In experiments on unstrained GaP (F-43m), the volume is 20.24 Å³/atom (diffraction). DFT (LDA) predicts that wurtzite gallium phosphide (P6_3mc, No. 186) (biaxial ε_∥ = -0.75%, (11-20) plane) has a mean atomic volume of 20 A^3/atom.

DFT (r2SCAN) predicts that monoclinic SrSb3 (C2/m, No. 12) has a mean atomic volume of 34 A^3/atom.

DFT (PBEsol) gives InAlB2P4 (Pmm2) a mean atomic volume of 17 A^3/atom.

HISS predicts that tetragonal AuZnSr4 (P4/mmm, No. 123) has a mean atomic volume of 41 A^3/atom.

DFT (PBEsol) predicts that tetragonal RhFeBaP2 (I-4m2, No. 119) has a mean atomic volume of 18 A^3/atom.

In the lab, Ba2As (I4/mmm) shows a volume of 38.07 Å³/atom (diffraction). HSE03 predicts that tetragonal Ba2As (I4/mmm, No. 139) has a mean atomic volume of 38 A^3/atom.

r2SCAN+D4 gives trigonal ordered GaP0.875As0.125 (P3m1, No. 156) a mean atomic volume of 20 A^3/atom.

PET-OMat-S (machine-learned potential) predicts that hexagonal SnTi (P6/mmm, No. 191) has a mean atomic volume of 23 A^3/atom.

MACE-MPA-0 (machine-learned potential) predicts that NaAuBaTeSe (P2) has a mean atomic volume of 34 A^3/atom.

r2SCAN+SOC gives tetragonal RbLi2PS4 (I-42m, No. 121) a mean atomic volume of 23 A^3/atom.

DFT (PBEsol) gives tetragonal CuPtRhNb (I-4m2, No. 119) a mean atomic volume of 14 A^3/atom.

DFT (LDA) gives cubic InTa3B (Pm-3m, No. 221) a mean atomic volume of 16 A^3/atom.

DFT (PBEsol) gives orthorhombic In3NiLa4 (Pmm2, No. 25) a mean atomic volume of 29 A^3/atom.

DFT (r2SCAN) predicts that LiMgSb (P63mc) has a mean atomic volume of 24 A^3/atom.

DFT (PBEsol) predicts that tetragonal PdHf (P4/nmm, No. 129) has a mean atomic volume of 18 A^3/atom.

Measurements on Pt (Fm-3m) find a volume of 15.08 Å³/atom (diffraction). DFT (LDA) predicts that face-centered cubic platinum has a mean atomic volume of 15 A^3/atom.